HoCoO3 (Pnma): theory against experiment

### Volume
| source | value | notes |
|---|---|---|
| PBE0 | 10.03 Å³/atom | calculated |
| r2SCAN+U | 10.11 Å³/atom | calculated |
| AM05 | 9.96 Å³/atom | calculated |
| BEEF-vdW | 10.56 Å³/atom | calculated |
| BLYP | 10.78 Å³/atom | calculated |
| DFT-PBE | 10.38 Å³/atom | calculated |
| MS2 | 10.06 Å³/atom | calculated |
| DFT-HSE06 | 10.03 Å³/atom | calculated |
| DFT-PBEsol | 9.95 Å³/atom | calculated |
| DFT-r2SCAN | 10.08 Å³/atom | calculated |
| DFT (LDA) | 9.64 Å³/atom | calculated |
| r2SCANh | 10 Å³/atom | calculated |
| HSEsol | 9.75 Å³/atom | calculated |
| rev-vdW-DF2 | 10.18 Å³/atom | calculated |
| lab | 10.27 Å³/atom | diffraction |